DFT results

| Crystal | Symmetry | Case | measured | Method | Mean atomic volume [A^3/atom] |
|---|---|---|---|---|---|
| LaSi3 | Pmmn | - | - | HSE12s | 20 |
| TaPt6Al | P4/mmm | - | - | HSE06 | 15 |
| PdIn | P213 | - | - | r2SCAN | 18 |
| Sr2LuPO6 | Fm-3m | started as R-3 | - | PET-OMat-S+D3(BJ) (machine-learned potential) | 12 |
| Ga2Sb | P63/mmc | -1.2% [0001] uniaxial strain | - | r2SCAN | 22 |
| ordered AgCl0.75Br0.25 | I-42m | - | - | MACE-MPA-0 (machine-learned potential) | 29 |
| AgGa3As2Se2 | P-4m2 | ε_biax = +1.2% in the (110) plane | - | HSE06 | 24 |
| NaPSe2 | R3m | - | - | WC | 21 |
| SrCrF6 | P312 | - | SrCrF6 (R-3m): volume 12.52 Å³/atom (diffraction) | HSE06 | 16 |
| ordered Sc0.125Al0.875N | P3m1 | - | - | LDA | 11 |
| I8BrCl3 | P1 | - | - | rVV10 | 39 |
| Na3Ba2CaP2Sb | Amm2 | - | - | PBEsol | 28 |
| ScRh2NiB | P4/mmm | ε_biax = -1.5% in the (110) plane | - | TM | 13 |
| Hf2SnS2Se4 | P3m1 | ε_biax = -1.5% in the (0001) plane | - | r2SCAN+D3(BJ) | 24 |
| BaPdAgGa | R3m | - | - | MACE-MPA-0 (machine-learned potential) | 26 |
| Sn2HfSiO6 | R3 | ε_biax = -3% in the (0001) plane | - | rVV10 | 15 |
| MgZn4Se4Te | Cm | - | - | PBEsol | 24 |
| Zr2SnPtS8 | P3m1 | - | - | r2SCAN+D3(BJ) | 22 |
| Ag2Al | Cmcm | - | - | r2SCAN | 16 |
| alpha-quartz GeO2 | - | ε_biax = -1.5% in the (0001) plane | unstrained GeO2 (P3121): volume 13.54 Å³/atom (298 K, diffraction) | PET-OMAD-S (machine-learned potential) | 13 |
| ScBiSb2Se2Te4 | Pm | - | - | rVV10 | 32 |
| Al2B3N5 | I-4m2 | at 4 GPa | - | PBEsol | 7 |
| Hf4NiAl | I422 | - | - | mBEEF | 18 |
| Pd4SO3 | I-42m | - | - | r2SCAN | 14 |
| GaAlB2N4 | Amm2 | ε_biax = +0.8% in the (001) plane | - | OFR2 | 8 |
| SrMoAsO6 | P312 | - | - | HSE06 | 13 |
| TaMo5 | P2/m | +1% [100] uniaxial strain | - | CHGNet 0.3.0 (machine-learned potential) | 16 |
| BaCaZn | P4/nmm | - | - | vdW-DF3-opt2 | 34 |
| Cs2TiSe3 | Cmcm | ε_biax = -1% in the (010) plane | - | SG4 | 33 |
| KNa2BiO4 | I-42m | - | - | r2SCAN | 17 |
| CsKBrI | R3m | +1% [0001] uniaxial strain | - | MS2 | 47 |
| FeNi4 | Immm | - | - | PET-OMat-S (machine-learned potential) | 11 |